First-principles data

At the HSE06@PBE level, a sheet of PbBr2 [P3m1] (4 layers) shows a theoretical bandgap energy of 3.29 eV. As measured, bulk PbBr2 (Pnma) has a band gap of 4.1 eV (8 K, two-photon excitation spectroscopy).